Computed values

- trigonal Rb2SnF6 (rubidium hexafluorostannate) [P-3m1]: PBE lattice constant a 6.181 Å, lattice constant c 4.955 Å, density 4.088 g/cm³, mean distance to the nearest neighbour 2.227 Å, shortest distance between two atoms 2.000 Å
- Hf2Ti3N5 [R-3m], C substituting for N (next to 6 Hf), 6.67% C: PBE density of states within about 0.4 eV of the Fermi level 0.385 states/eV per atom
- r-BN [R3m], sheet, 3 layers: PBEsol calculated band gap 4.13 eV; vs measured: BN (R3m): optical gap 6.15 eV (film, 1 layer, 4 K, deep-UV reflectance contrast)
- rhombohedral Ga1 In1 O3 [R3c]: PBE (remark: doubtful: it includes the strain energy of another functional's geometry) energy of mixing from In2O3 and Ga2O3 in the R-3c structure 24.02 meV/atom
- hexagonal Br1 P1 V1 [P63mc], sheet, 1 ML: PBE+D3(BJ) (remark: doubtful) work function 5.29 eV
- O3-NaScO2 [R-3m], point defect v_{O}^×, 28 atoms/cell: PBE mean outward shift of the defect site's first shell of neighbours 0.054 Å, largest shift of a host atom 0.054 Å
- InP (indium phosphide), (110) film, slab thickness of about 10 Å: r²SCAN+rVV10 calculated smallest direct gap 1.497 eV
- rhombohedral Al1 Ga1 P1 Sb1 [R3m]: PBEsol formation energy -0.18 eV per atom
- Hf2ZrTi2N5 [C2/m]: PBE density of states within about 0.4 eV of the Fermi level 0.389 states/eV per atom
- (100)-oriented body-centered tetragonal indium surface, 8.4 Å thick: WC (remark: doubtful) density of states within about 0.2 eV of the Fermi level 0.375 states/eV per atom
- hexagonal S2 Se2 Ta1 W1 [P-6m2], point defect In_{Ta}, 1 out of 4: PBE+D3(BJ) lattice constant a 3.330 Å, lattice constant c 12.33 Å, mean distance from the doped site to its 6 nearest neighbours 2.593 Å, change in volume per atom 2.359 %
- marcasite-type ruthenium diphosphide [Pnnm], point defect v_{Ru}^×, Ru-rich environment, 24 atoms per supercell: PBE formation energy 4.31 eV